Calculated properties

Task: estimate the HSE06 hybrid DFT result for rock salt ScS (Fm-3m, No. 225) (+1.2% uniaxial strain parallel to [110]) (remark: without LO-TO splitting).
Answer: highest Γ-point phonon frequency 330 cm⁻¹

Q: What does PET-OMat-S (machine-learned potential) give for S8 Tl2 Zn5 (I-4m2, No. 119) (remark: without LO-TO splitting)?
A: The highest Γ-point phonon frequency is 305 cm⁻¹.

Q: What does HSE06 hybrid DFT give for NiAs-type SnCu (P63/mmc) (+2.4% biaxial strain in the (10-10) plane, other dimensions held) (remark: without LO-TO splitting)?
A: The highest Γ-point phonon frequency is 195 cm⁻¹.

Q: What does DFT (PBEsol) give for Cu2 Pd1 (P-3m1, No. 164) (remark: without LO-TO splitting)?
A: The highest Γ-point phonon frequency is 246 cm⁻¹.

Task: estimate the DFT (PBEsol) result for La6 S1 Sb3 Se2 (C2/m, No. 12) (+3% uniaxial strain parallel to [010]) (remark: without LO-TO splitting).
Answer: highest Γ-point phonon frequency 199 cm⁻¹

Task: estimate the DFT (PBEsol) result for Ag1 Cu1 Hg1 Sn1 Te4 (I-4, No. 82) (at p = 8 GPa) (remark: without LO-TO splitting).
Answer: highest Γ-point phonon frequency 232 cm⁻¹

Task: estimate the PET-OMAD-S+D3(BJ) (machine-learned potential) result for Ir2 Pb3 Sn1 (Pn-3m, No. 224) (remark: without LO-TO splitting).
Answer: highest Γ-point phonon frequency 151 cm⁻¹

Q: What does r2SCAN meta-GGA give for Mo1 Na2 O2 S2 (C2/c, No. 15) (remark: without LO-TO splitting)?
A: The highest Γ-point phonon frequency is 901 cm⁻¹.

Task: estimate the HSE06 hybrid DFT result for Nb1 Pt1 (Pmma, No. 51) (-0.8% uniaxial strain parallel to [001]) (remark: without LO-TO splitting).
Answer: highest Γ-point phonon frequency 214 cm⁻¹

Task: estimate the PET-OMat-S (machine-learned potential) result for inverse Heusler Fe2CoSi (F-43m) (+1.5% biaxial strain in the (001) plane, other dimensions held) (remark: without LO-TO splitting).
Answer: highest Γ-point phonon frequency 301 cm⁻¹

Q: What does r2SCAN meta-GGA give for Ge3 Si2 Sn1 (Cm, No. 8) (-2% (001) biaxial strain) (remark: without LO-TO splitting)?
A: The highest Γ-point phonon frequency is 483 cm⁻¹.

Task: estimate the r2SCAN meta-GGA result for ordered In<sub>0.75</sub>Ga<sub>0.25</sub>P (Pm, No. 6) (remark: without LO-TO splitting).
Answer: highest Γ-point phonon frequency 354 cm⁻¹

Task: estimate the DFT-LDA result for C (Fd-3m, No. 227) ([001]–[110] shear strain: +1.12%) (remark: without LO-TO splitting).
Answer: highest Γ-point phonon frequency 1338 cm⁻¹
Experiment gives unstrained C (diamond, Fd-3m) a highest zone-centre phonon of 1332 cm⁻¹ (single crystal, T2g, Raman).

Task: estimate the r2SCAN meta-GGA result for stannite Cu<sub>2</sub>CdSnSe<sub>4</sub> (I-42m, No. 121) (-2.4% (100) biaxial strain) (remark: without LO-TO splitting).
Answer: highest Γ-point phonon frequency 233 cm⁻¹

Task: estimate the PET-OMat-S (machine-learned potential) result for Cr2AlB (P63/mmc) (remark: without LO-TO splitting).
Answer: highest Γ-point phonon frequency 690 cm⁻¹

Q: What does PET-MAD-S 1.6 (machine-learned potential) give for Be2Zn3S5 (R3m) (remark: without LO-TO splitting)?
A: The highest Γ-point phonon frequency is 631 cm⁻¹.

Task: estimate the DFT (PBEsol) result for Co1 Pt3 (C2/m, No. 12) (+1.2% (001) biaxial strain) (remark: without LO-TO splitting).
Answer: highest Γ-point phonon frequency 210 cm⁻¹

Task: estimate the r2SCAN meta-GGA result for Br1 Cl1 O2 Sr2 Zn1 (I4mm, No. 107) (remark: without LO-TO splitting).
Answer: highest Γ-point phonon frequency 493 cm⁻¹

Q: What does N12 give for C1 Ca2 Cl2 N2 (C2/m, No. 12) (remark: without LO-TO splitting)?
A: The highest Γ-point phonon frequency is 2134 cm⁻¹.

Task: estimate the r2SCAN meta-GGA result for GaAl5P6 (P-4m2) (at 3 GPa) (remark: without LO-TO splitting).
Answer: highest Γ-point phonon frequency 506 cm⁻¹

Q: What does DFT (PBEsol) give for Ba2 Cl1 H3 (P-3m1, No. 164) (remark: without LO-TO splitting)?
A: The highest Γ-point phonon frequency is 922 cm⁻¹.

Q: What does DFT (PBEsol) give for ordered Ga<sub>0.2</sub>Al<sub>0.8</sub>N (R3m, No. 160) (remark: without LO-TO splitting)?
A: The highest Γ-point phonon frequency is 838 cm⁻¹.

Task: estimate the DFT (PBEsol) result for La1 O6 Ta1 Ti1 (P-31c, No. 163) (+1% equibiaxial strain in (0001), other strain components zero) (remark: without LO-TO splitting).
Answer: highest Γ-point phonon frequency 729 cm⁻¹

Task: estimate the r2SCAN meta-GGA result for Al3 As3 In1 N1 (Pm, No. 6) (remark: without LO-TO splitting).
Answer: highest Γ-point phonon frequency 619 cm⁻¹

Q: What does PET-OMAD-S (machine-learned potential) give for Cu2 S4 Sn1 Zn1 (I-4, No. 82) (+3.6% equibiaxial strain in (001), other strain components zero) (remark: without LO-TO splitting)?
A: The highest Γ-point phonon frequency is 300 cm⁻¹.
In the lab, unstrained Cu2 S4 Sn1 Zn1 (I-4) shows a highest zone-centre phonon of 352 cm⁻¹ (single crystal, polarised Raman scattering).

Task: estimate the r2SCAN meta-GGA result for NiAs-type PtSn (+1.6% equibiaxial strain in (11-20), other strain components zero) (remark: without LO-TO splitting).
Answer: highest Γ-point phonon frequency 168 cm⁻¹

Task: estimate the DFT-LDA result for Pb3 S4 Sn1 (R-3m, No. 166) (at p = 4 GPa) (remark: without LO-TO splitting).
Answer: highest Γ-point phonon frequency 252 cm⁻¹

Q: What does MACE-MPA-0 (machine-learned potential) give for C2 W1 (R-3m, No. 166) (in the WB<sub>2</sub> lattice) (remark: without LO-TO splitting)?
A: The highest Γ-point phonon frequency is 764 cm⁻¹.

Q: What does r2SCAN meta-GGA give for Ag1 C1 N1 S1 (Pnnm, No. 58) (remark: without LO-TO splitting)?
A: The highest Γ-point phonon frequency is 2178 cm⁻¹.
As measured, Ag1 C1 N1 S1 (C2/c) has a highest zone-centre phonon of 2150 cm⁻¹ (powder, Raman).

Q: What does r2SCAN meta-GGA give for Al1 Co2 Ni1 (P4/mmm, No. 123) (-1% uniaxial strain parallel to [110]) (remark: without LO-TO splitting)?
A: The highest Γ-point phonon frequency is 364 cm⁻¹.

Task: estimate the DFT-LDA result for Ag1 As2 In3 S2 (P-4m2, No. 115) (remark: without LO-TO splitting).
Answer: highest Γ-point phonon frequency 291 cm⁻¹

Q: What does PET-OMAD-S (machine-learned potential) give for Cu1 Ge4 S2 Se3 (R3m, No. 160) (remark: without LO-TO splitting)?
A: The highest Γ-point phonon frequency is 232 cm⁻¹.